First-principles data

Crystal & Space group & Case & Theory & V/N [Å3/atom] & measured \\
\hline
In$_{5}$PAs$_{2}$Sb$_{2}$ & R3m & - & r2SCAN & 30.5 & - \\
Ni2In-type Mn2Sn & P63/mmc & -0.5% uniaxial strain along [1-100] & PET-OMat-S (machine-learned potential) & 16.0 & unstrained Mn2Sn (P63/mmc): volume 15.48 Å³/atom (diffraction) \\